Simulation summary

Pb2SiSe4 (P21/c) (+0.75% biaxial strain in the (001) plane) was studied in PET-OMAD-S (machine-learned potential), where its V/N equals 28.0 A^3/atom. In experiments on unstrained Pb2SiSe4 (P21/c), the volume is 27.97 Å³/atom (diffraction).

Within PBEsol, In2AuSb3 (P-3m1, trigonal) is found to have a lattice parameter a of 4.216 Å, a c of 10.13 Å, a ρ_calc of 8.434 g/cm^3 and an average nearest-neighbor distance of 2.886 Å.

Within HSEsol, an atomically thin sheet of bismuth thiobromide (BiSBr) (+1.5% in-plane biaxial strain) is found to have an ionization potential of 7.30 eV.

Within LDA, a sheet of BiAsSeTe2 (on the lattice of BiSbSeTe2) is found to have an ionization potential of 5.40 eV.